First-principles data

Cr2C in Fddd / GGA-PBEsol / volume per atom 9 A^3/atom
hexagonal BaPtZn in #187 / r²SCAN / volume per atom 26 A^3/atom
Zr4Ag3AuZn8 in Imm2 / HSE / volume per atom 17 A^3/atom
hexagonal Ti₃Ir₂NiGa₃ in #189 / r²SCAN+rVV10 / volume per atom 14 A^3/atom
orthorhombic Mn₂CoCuZn₄ in #47 / SevenNet-0 (machine-learned potential) / volume per atom 13 A^3/atom
tetragonal CeFe₂P₂ in #139 / MACE-MPA-0 (machine-learned potential) / volume per atom 15 A^3/atom
tetragonal ZrTiFe₂ in #123 / r²SCAN / volume per atom 14 A^3/atom
NbCuSn in Pnma / r²SCAN+D3(BJ)-ATM / volume per atom 17 A^3/atom
monoclinic RbBe₄P₃ in #12 / GGA-PBEsol / volume per atom 16 A^3/atom
Cd5S2Se3 in Cm / Stillinger-Weber (force field) / volume per atom 27 A^3/atom
rhombohedral Ba₈Ir₄AlGa₃ in #160 / r²SCAN / volume per atom 38 A^3/atom
Ti4Fe2Ir4Pd2Zn3Ga in Fmm2 / r²SCAN / volume per atom 14 A^3/atom
NiWO4 in P2/c / HSE (remark: not the ground state) / volume per atom 11 A^3/atom [observed: volume = 10.65 Å³/atom (diffraction)]
hexagonal LaPtBi in #186 / MACE-MPA-0 (machine-learned potential) / volume per atom 27 A^3/atom
monoclinic Pt₅Ni₇ in #12 / MEAM (force field) / volume per atom 13 A^3/atom
orthorhombic Gd₂B₃C₂ in #65 / r²SCAN / volume per atom 12 A^3/atom
orthorhombic LaCN₂F in #63 / GGA-PBEsol / volume per atom 13 A^3/atom
monoclinic CoTi₂S₄ in #12 / r²SCAN / volume per atom 16 A^3/atom
rhombohedral Tl₂MnSnCl₆ in #148 / GGA-PBEsol (remark: not the ground state) / volume per atom 27 A^3/atom
trigonal ScGaAl₂O₆ in #164 / r²SCAN / volume per atom 10 A^3/atom
CaGa4 in I4/mmm / PET-MAD-S 1.6 (machine-learned potential) / volume per atom 20 A^3/atom
monoclinic Ba₃Zn₂Ge₄ in #12 / PET-OMat-S (machine-learned potential) / volume per atom 28 A^3/atom
monoclinic Zn₃Cd₅Hg₂Se₂Te₈ in #6 / Stillinger-Weber (force field) / volume per atom 31 A^3/atom
monoclinic SrYAuSe₃ in #11 / r²SCAN / volume per atom 26 A^3/atom
tetragonal Pd₂MgAl in #123 / r²SCAN / volume per atom 15 A^3/atom
Ag3PSe4 in Pmn21 / GGA-PBEsol / volume per atom 23 A^3/atom
orthorhombic Nb₂Mo₅W in #71 / r²SCAN / volume per atom 16 A^3/atom
cubic NbNi₄Ag in #216 / DFT-LDA / volume per atom 12 A^3/atom
orthorhombic Pd₃PtCu₂Al₂ in #42 / r²SCAN / volume per atom 14 A^3/atom
monoclinic ZrNbO₄ in #12 / GGA-PBEsol / volume per atom 14 A^3/atom
MgHgTe2 in Pmn21 / HSE / volume per atom 35 A^3/atom
tetragonal LiAlS₂ in #122 / GGA-PBEsol / volume per atom 20 A^3/atom